DFT results

Compound; Space group; Case; Functional; Remark; Result; observed
delta′-Ti2N; I41/amd; V substituting for Ti, 25% V; PBEsol; -; DOS within ~0.4 eV of E_F 0.562 states/eV per atom; -
tetragonal Pt4Cu3; I4/mmm, No. 139; -; r²SCAN+SOC; -; DOS within ~0.4 eV of E_F 0.793 states/eV per atom; -
hexagonal Hf5Si3; P6_3/mcm, No. 193; In substituting for Si (In_{Si}), 1/12 substitution; HSE06; -; DOS within ~0.4 eV of E_F 0.360 states/eV per atom; -
MgY2Rh3; P-3m1; Pd substituting for Rh (next to 4 Mg and 4 Y), 1 in 18; r²SCAN+SOC; -; DOS within ~0.4 eV of E_F 0.331 states/eV per atom; -
orthorhombic Sc2SbSe; Pnma, No. 62; -; optB88-vdW; -; DOS within ~0.4 eV of E_F 0.529 states/eV per atom; -
tetragonal Zr2PtNi2; P4/mbm, No. 127; Pd substituting for Pt (Pd_{Pt}), 1/6 substitution; LDA; -; DOS within ~0.4 eV of E_F 0.685 states/eV per atom; -
cubic Nb2F5; Im-3m, No. 229; neutral Nb self-interstitial (Nb_{i}), supercell of 42 atoms; PBEsol; doubtful: the average over energy may be far from the value at the Fermi level itself, and can even change the other way; DOS within ~0.4 eV of E_F 0.134 states/eV per atom; -
tetragonal Zr4FeNi; I422, No. 97; -; HISS; -; DOS within ~0.4 eV of E_F 0.622 states/eV per atom; -
L12 TiAl3; -; Na substituting for Ti (Na_{Ti}), 1/8 substitution; sX-LDA; -; DOS within ~0.4 eV of E_F 0.358 states/eV per atom; -
monoclinic CaMg2Tl4Al2; C2/m, No. 12; -; PBEsol; -; DOS within ~0.4 eV of E_F 0.406 states/eV per atom; -
MoAl5; C2/c; -; r²SCAN-L; -; DOS within ~0.4 eV of E_F 0.263 states/eV per atom; -
monoclinic Hf5C4N; C2/m, No. 12; neutral Hf monovacancy (V_{Hf}) (next to 4 C and 2 N), supercell of 30 atoms; r2SCAN; -; DOS within ~0.4 eV of E_F 0.209 states/eV per atom; -
Ru2Co3Al5; P4/mmm; neutral Al-on-Co antisite (8-fold site), 40-atom cell; PBEsol; -; "DOS within ~0.4 eV of E_F 0.474 states/eV per atom; electron spin polarization in an energy window around E_F 0.73 %; net spin magnetization integrated over the cell 0.447 Bohr magnetons; largest single-site spin moment (m_max) 0.238 Bohr magnetons"; -
monoclinic Ag7AuAl2Sb; Cm, No. 8; -; HSE06; -; DOS within ~0.4 eV of E_F 0.248 states/eV per atom; -
FeSn2; I4/mcm; -; optB88-vdW; not the ground state; "DOS within ~0.4 eV of E_F 0.652 states/eV per atom; electron spin polarization in an energy window around E_F -25.43 %; largest single-site spin moment (m_max) 1.758 Bohr magnetons"; ordered moment 1.7 μB (for Fe, at 5 K)
α-Cu3V2O8; P-1, No. 2; Au substituting for Cu (Au_{Cu}) (4-fold site), 1/6 substitution; PBEsol; -; "DOS within ~0.4 eV of E_F 0.270 states/eV per atom; electron spin polarization in an energy window around E_F -53.08 %; net spin magnetization integrated over the cell 3.995 Bohr magnetons; largest single-site spin moment (m_max) 0.502 Bohr magnetons"; -
tetragonal Pt2Ni3Cu; P4/mmm, No. 123; -; PBEsol; -; "DOS within ~0.4 eV of E_F 1.428 states/eV per atom; electron spin polarization in an energy window around E_F -32.02 %; Hill-averaged shear modulus G_H 94.33 GPa; E_VRH 248.9 GPa; elastic stiffness coefficient c11 375.1 GPa; elastic stiffness coefficient c12 148.0 GPa"; -
AuCu3-type UIn3; -; Si substituting for In (Si_{In}), 1/24 substitution; PBEsol; -; "DOS within ~0.4 eV of E_F 1.461 states/eV per atom; net spin magnetization integrated over the cell 0.000 Bohr magnetons"; -
cubic HfIrCu4; F-43m, No. 216; Co substituting for Ir (Co_{Ir}), 1/4 substitution; PBEsol; -; "DOS within ~0.4 eV of E_F 0.669 states/eV per atom; electron spin polarization in an energy window around E_F -13.22 %; net spin magnetization integrated over the cell 0.992 Bohr magnetons; largest single-site spin moment (m_max) 1.007 Bohr magnetons"; -
orthorhombic Sr5Cu3; Fmmm, No. 69; -; LDA; -; DOS within ~0.4 eV of E_F 0.691 states/eV per atom; -
tetragonal Mg5LaY2; I4/mmm, No. 139; neutral Y monovacancy (V_{Y}), supercell of 40 atoms; optB88-vdW; doubtful: the average over energy may be far from the value at the Fermi level itself, and can even change the other way; DOS within ~0.4 eV of E_F 0.743 states/eV per atom; -
Cu3AsSe4; P-43m; Br substituting for Se, 1 in 16; r²SCAN+D3(BJ)-ATM; -; DOS within ~0.4 eV of E_F 0.439 states/eV per atom; -
trigonal MgAuP; P3m1, No. 156; neutral Mg-on-Au antisite defect (Mg_{Au}) (3-fold site), supercell of 24 atoms; LDA; -; DOS within ~0.4 eV of E_F 0.185 states/eV per atom; -
tetragonal Ti5WRu4; P4/mmm, No. 123; neutral Ti-on-W antisite defect (Ti_{W}), supercell of 40 atoms; PBEsol; -; DOS within ~0.4 eV of E_F 0.515 states/eV per atom; -
cubic MgScRhPt; F-43m, No. 216; -; HSE06; doubtful; DOS within ~0.4 eV of E_F 0.313 states/eV per atom; -
monoclinic Sn5Ge3Si4; Pm, No. 6; -; r²SCAN+SOC; -; DOS within ~0.4 eV of E_F 0.078 states/eV per atom; -
tetragonal Ru2RhAl3; P4/mmm, No. 123; neutral Al monovacancy (V_{Al}) (next to 4 Rh and 4 Ru), supercell of 24 atoms; r²SCAN+SOC; -; DOS within ~0.4 eV of E_F 0.702 states/eV per atom; -
Nb3Te4; P63/m; Bi substituting for Nb, 1 in 12; vdW-DF2; -; DOS within ~0.4 eV of E_F 0.489 states/eV per atom; -
trigonal Mg2ZnSb2; P3m1, No. 156; Cd substituting for Zn (Cd_{Zn}), 1/9 substitution; PBEsol; -; DOS within ~0.4 eV of E_F 0.138 states/eV per atom; -
Y2Cr2C3; C2/m; N substituting for C (3-fold site), 1 in 12; PBEsol; -; DOS within ~0.4 eV of E_F 0.607 states/eV per atom; -
tetragonal TaSiC2; P-4m2, No. 115; neutral Si monovacancy (V_{Si}), supercell of 32 atoms; r²SCAN-L; -; DOS within ~0.4 eV of E_F 0.318 states/eV per atom; -
orthorhombic H2I3; Fdd2, No. 43; -; rVV10; doubtful; DOS within ~0.4 eV of E_F 0.545 states/eV per atom; -